DFT results

We ran HSE06@PBE on the (11-20) surface of wurtzite GaP (space group #186) (7.8 Å slab) and found that its computed smallest direct gap is 2.654 eV. When GaP (wurtzite, P63mc) is measured, the band gap is 2.13 eV (nanostructure, 4 K).
We ran DFT (PBEsol) on monoclinic AlBN2 (space group #8) and found that its mean distance from B to its 4 nearest neighbours is 1.608 Å.
When Cd at the Au position in rhombohedral K3Au3Sb2 (space group #166) (substitution level 1/12) is calculated with DFT-LDA (remark: doubtful: it includes the strain energy of another functional's geometry), the substitution energy is 0.38 eV.
We ran PET-OMat-S (machine-learned potential) on tetragonal AgRh (space group #123) (remark: doubtful: the cell and its end members may not have kept one structure) and found that its energy of mixing from Rh and Ag in the Fm-3m structure is 339.0 meV/atom.
We ran r²SCAN+D3(BJ) on orthorhombic ordered In0.75Ga0.25Sb (space group #38) and found that its bulk modulus is 48 GPa.
We ran PBE0@PBE on monoclinic ordered Ga0.5Al1.5BN3 (space group #8) and found that its computed widest gap near the Fermi level is 6.078 eV and its computed gap between filled and empty levels is 6.078 eV.
We ran HSE06@PBE on tetragonal ordered SrHf0.5Zr0.5O3 (space group #87) and found that its computed band gap is 5.75 eV.
We ran PET-OMat-S (machine-learned potential) on cubic ordered AlSb0.25As0.75 (space group #215) and found that its shear modulus (Hill average) is 35.80 GPa, its Young's modulus (Hill average) is 90.02 GPa, its highest zone-centre vibration of the computed cell is 372.9 cm⁻¹ and its energy of mixing from AlSb and AlAs in the F-43m structure is 25.15 meV/atom.
When Sb at the Ge position (site 1 of 2) in monoclinic ordered Ge1.5Si1.5N4 (space group #5) (substitution level 1/6) is calculated with DFT (PBEsol), the lattice constant a is 9.438 Å, the lattice constant b is 6.751 Å, the lattice constant c is 6.568 Å, the mean distance from the doped site to its 4 nearest neighbours is 2.058 Å and the change in volume per atom is 3.394 %.
We ran DFT (PBEsol) on tetragonal MnFe (space group #123) (remark: doubtful) and found that its density of states within about 0.2 eV of the Fermi level is 1.482 states/eV per atom and its mean Fermi velocity is 3.241 10⁵ m/s.
We ran DFT (PBE) on monoclinic ordered Ga0.5Al0.5P0.75As0.25 (space group #8) and found that its computed band gap is 1.23 eV.
We ran AM05 on cubic CuAg3Br4 (space group #215) and found that its mean electron effective mass is 0.20 electron masses.
When the (10-10) surface of trigonal TiMoN2 (space group #164) (9.7 Å slab) is calculated with DFT (PBE), the work function is 3.85 eV.
We ran AM05 on rhombohedral NaLaOSe (space group #160) and found that its computed widest gap near the Fermi level is 2.091 eV and its computed gap between filled and empty levels is 2.091 eV.
When a neutral missing O atom (next to 1 Ti and 1 Zr) in orthorhombic ordered PbZr0.5Ti0.5O3 (space group #25) (30-atom cell, chemical potentials of the pure elements) is calculated with DFT (r2SCAN) (remark: doubtful: it includes the strain energy of another functional's geometry), the formation energy is 5.48 eV.
We ran DFT (PBE) on the (100) surface of tetragonal LuNi2B2C (space group #139) (8.7 Å slab) and found that its mean distance to the nearest neighbour is 1.832 Å, its distance between the film's outermost nuclei is 7.128 Å and its shortest distance between two atoms is 1.454 Å.
We ran DFT-LDA on Au at the Mg position in β-MgCl2 (substitution level 1/9) (remark: doubtful: it includes the strain energy of another functional's geometry) and found that its substitution energy is 6.19 eV.
We ran SevenNet-l3i5 (machine-learned potential) on rhombohedral Ca2NBr (space group #166) and found that its formation energy is -1.47 eV per atom.
We ran MACE-MPA-0 (machine-learned potential) on rhombohedral GaAlNAs (space group #160) and found that its volume is 16.8 Å³ per atom.
When trigonal HfWCN (space group #157) is calculated with DFT-LDA, the volume is 10.8 Å³ per atom.
When the (110) surface of tetragonal V2CN (space group #123) (4.1 Å slab) is calculated with DFT (r2SCAN), the density of states within about 0.2 eV of the Fermi level is 0.984 states/eV per atom.
When trigonal YScInN3 (space group #156) is calculated with DFT (PBE), the lattice constant a is 3.355 Å and the lattice constant c is 8.042 Å.
We ran DFT (r2SCAN) on As substituting for Se (site 6 of 6) in PbHg2Zn3Se6 (space group Cm) (5.56% As) and found that its computed widest gap near the Fermi level is 1.254 eV and its computed gap between filled and empty levels is 0.000 eV.
We ran DFT-LDA on a sheet of HfSn2TeSe5 (remark: doubtful: it includes the strain energy of another functional's geometry) and found that its energy of mixing from HfSn2Se6 and HfSn2Te6 as such sheets is -1.833 meV/atom.
We ran DFT (PBE) on the (100) surface of monoclinic ordered W0.5Mo0.5Si2 (space group #12) (15.7 Å slab) and found that its surface energy is 2.39 J/m².
When the (001) surface of rock salt ThSb (9.4 Å slab) is calculated with DFT (r2SCAN), the surface energy is 0.67 J/m².
When Si at the In position (site 3 of 3) in trigonal ordered In0.75Ga0.25Se (space group #156) (Si doping level: 8.33%) is calculated with r²SCAN+D3(BJ), the computed widest gap near the Fermi level is 0.665 eV and the computed gap between filled and empty levels is 0.000 eV.
When a thin (100)-oriented layer of PdNi (approx. thickness: 13 Å, orientation: {111} (parent cubic basis)) is calculated with vdW-DF-C09, the net magnetic moment is 0.55 μB per atom.
When a neutral In vacancy (site 1 of 4) in In4GaAlAs6 (space group P1) (36-atom cell) is calculated with MS2, the computed widest gap near the Fermi level is 0.532 eV and the computed gap between filled and empty levels is 0.000 eV.
We ran DFT (PBE) on the (111) surface of L12 Fe3Ni (4.1 Å slab) and found that its surface energy is 2.09 J/m².
We ran DFT (PBE) on Ge at the Fe position in alpha-BiFeO3 (substitution level 1/6) (remark: doubtful: the moment doesn't fit the electron count, so bands are partly filled on this k-mesh) and found that its net spin moment of the cell is 4.186 μB and its largest spin moment on one atom is 3.709 μB.
We ran DFT (PBEsol) on TiMoN (space group P3m1) and found that its elastic constant C13 is 158.9 GPa, its elastic constant C33 is 442.1 GPa, its elastic constant C44 is 103.1 GPa, its Poisson's ratio (Hill average) is 0.272, its longitudinal speed of sound in a polycrystal is 7.609 km/s and its transverse speed of sound in a polycrystal is 4.256 km/s.